Simulation summary

r2SCAN meta-GGA predicts that ScBiS₃ [P2₁/m, no. 11] (in the unit cell of BiInS₃) has a calculated VBM–CBM gap of 2.0 eV.
HSE06 hybrid DFT predicts that Ta₂SrS₅O [Cm, no. 8] has an effective mass of electrons of 0.93 m0.
DFT (PBEsol) gives SrBa₃O₈ [Imm2, no. 44] a calculated VBM–CBM gap of 2.5 eV.
HSE06 hybrid DFT gives Hf2GaN [R3m] (at 10 GPa) a V/N of 15 A^3/atom.
r2SCAN meta-GGA gives ZnCd₂S₃ [P6₃mc, no. 186] an E_form of -0.9 eV/atom.
DFT (PBEsol) gives Au₄La [I4/mmm, no. 139] an a-axis lattice constant of 6.585 Å, a c of 4.832 Å, a volumetric mass density of 14.69 g/cc and a mean NN distance of 2.744 Å.
PET-OMat-S (machine-learned potential) gives CuIr₂W [I4/mmm, no. 139] an E_form of -0.2 eV/atom.
WC predicts that hexagonal YPdAl [P-62m] has a V/N of 19 A^3/atom.
DFT-LDA predicts that CuLaGe₂ [R-3m, no. 166] has a V/N of 19 A^3/atom.
HSE06 hybrid DFT gives GaAlPt₂ [P4/mmm, no. 123] a V/N of 15 A^3/atom.
r2SCAN meta-GGA predicts that Al₅Pd₄Ni [P4/mmm, no. 123] has a V/N of 14 A^3/atom.
r2SCAN meta-GGA predicts that Hf₂GeN₄ [I-42d, no. 122] (uniaxially strained by +1.2% along [001]) has a static dielectric constant of 27.
DFT (PBEsol) predicts that TiSrP₂O₈ [C2/m, no. 12] (in the unit cell of SrHfP₂O₈) (remark: without LO-TO splitting) has a highest-frequency Γ mode without LO–TO splitting of 1147 cm⁻¹.
HSE06+BSE predicts that HfZrO4 [Cmmm] (at 3 GPa) has a ground-state direct-exciton binding energy of 0.434 eV and a refractive index at 589 nm including excitonic effects of 2.210.
r²SCAN+rVV10 predicts that Sr2CrNbO6 [C2/m] (remark: not the ground state) has a largest local spin magnetic moment μ_spin of 2.486 μ_B.
DFT (PBEsol) gives IrRuSc₂ [P4/mmm, no. 123] a V/N of 16 A^3/atom.
TASK gives B7N4P3 [I-4m2] (at 1.5 GPa) a calculated min. direct gap of 1.236 eV.
DFT (PBEsol) gives Ga₃InN₃As [P3m1, no. 156] (remark: without LO-TO splitting) a highest-frequency Γ mode without LO–TO splitting of 626 cm⁻¹.
DFT (PBEsol) gives alpha-zinc diphosphide (uniaxially strained by -1.5% along [001]) an E(ε) − E(0) of 1.398 meV atom⁻¹ and a uniaxial stress (tension positive) of -1.529 GPa.
SCAN+rVV10 gives Rb2TaNbS6 [Imm2] a directionally averaged hole effective mass (harmonic mean) of 0.896 m0.
r2SCAN meta-GGA gives Pt₃PdTi₄Ge₄ [P-43m, no. 215] a volumetric mass density of 9.298 g/cc, a mean NN distance of 2.566 Å, an a-axis lattice constant of 5.940 Å, an average distance from Pt to its 8 nearest neighbors of 2.575 Å and an average distance from Pd to its 8 nearest neighbors of 2.565 Å.
In the lab, Cd3Mg (P63/mmc) shows a volume of 21.22 Å³/atom (diffraction). PET-OMat-S (machine-learned potential) gives Cd₃Mg [I4/mmm, no. 139] a V/N of 22 A^3/atom.
Stillinger-Weber (force field) predicts that ZnCd₄S₃Se₂ [Imm2, no. 44] has an incompressibility of 62 GPa.
G0W0+BSE predicts that AgHS [Aem2] (-1.5% biaxial strain in the (100) plane) has a refractive index at 589 nm including excitonic effects of 2.456.